{"compound": "YNi2Ge", "space_group": "Pnma", "method": "DFT-PBE", "maximum site-projected spin moment [μ_B]": 0.000}
{"compound": "Fe3MnCo2O8", "space_group": "R-3m", "method": "PBE+U", "maximum site-projected spin moment [μ_B]": 4.280}
{"compound": "MnPSe3", "space_group": "C2/m", "system": "lattice fixed to that of MnPTe3", "method": "PBE+D2", "maximum site-projected spin moment [μ_B]": 2.848, "experimental value": "unstrained MnPSe3 (layered rhombohedral, R-3): ordered moment 4.666 μB (powder, for Mn, 15 K, neutron magnetic PDF)"}
{"compound": "MnHf2Ag2F14", "space_group": "C2/m", "method": "PBE+U", "maximum site-projected spin moment [μ_B]": 4.470}
{"compound": "Ni3Ti4NaO12", "space_group": "Im-3", "method": "PBE+U", "maximum site-projected spin moment [μ_B]": 1.690}
{"compound": "CoF2", "space_group": "P42/mnm", "method": "PBE+U", "maximum site-projected spin moment [μ_B]": 2.785, "experimental value": "ordered moment 2.57 μB (rutile, powder, for Co, neutron diffraction)"}
{"compound": "VS2", "system": "sheet, biaxially strained in plane by +3%", "method": "PBEsol+U", "maximum site-projected spin moment [μ_B]": 1.225, "energy relative to the unstrained structure [meV/atom]": 17.26, "mean in-plane stress (σ_xx + σ_yy)/2 (negative in compression) [N/m]": 2.669}
{"compound": "MnMgTe2", "space_group": "P-4m2", "system": "+1.2% strain applied along the [001] axis", "method": "DFT (LDA)", "maximum site-projected spin moment [μ_B]": 3.986}
{"compound": "Al5Cu3Co", "space_group": "P2/m", "system": "4 GPa", "method": "DFT-PBE", "remark": "doubtful", "maximum site-projected spin moment [μ_B]": 0.431}
{"compound": "Na2H4NiSe2O10", "space_group": "P-1", "system": "under biaxial strain of +1% in the (100) plane", "method": "mBJ", "maximum site-projected spin moment [μ_B]": 1.843}
{"compound": "MnEu2Ge2O7", "space_group": "P-421m", "method": "PBE+U", "maximum site-projected spin moment [μ_B]": 6.740}
{"compound": "Na5V2O6", "space_group": "P-31m", "method": "DFT-r2SCAN", "maximum site-projected spin moment [μ_B]": 1.320}
{"compound": "Mn3Ca2O8", "space_group": "C2/m", "method": "DFT-PBEsol", "maximum site-projected spin moment [μ_B]": 2.424, "experimental value": "ordered moment 2.5 μB (for Mn, give or take 0.2, the larger of two Mn sites' moments, at 4 K, by neutron diffraction, on a powder)"}
{"compound": "Co3Nb2Ge", "space_group": "P63/mmc", "method": "DFT-PBE", "maximum site-projected spin moment [μ_B]": 0.000}
{"compound": "NbMn2TiO8", "space_group": "Cmmm", "system": "lattice fixed to that of TiV2NbO8", "method": "DFT-r2SCAN", "remark": "doubtful: differences from other cells or methods may come from unequal k-meshes, smearings or other settings", "maximum site-projected spin moment [μ_B]": 2.894}
{"compound": "Ni2Rb2CsF7", "space_group": "I4/mmm", "method": "DFT-r2SCAN", "maximum site-projected spin moment [μ_B]": 1.740}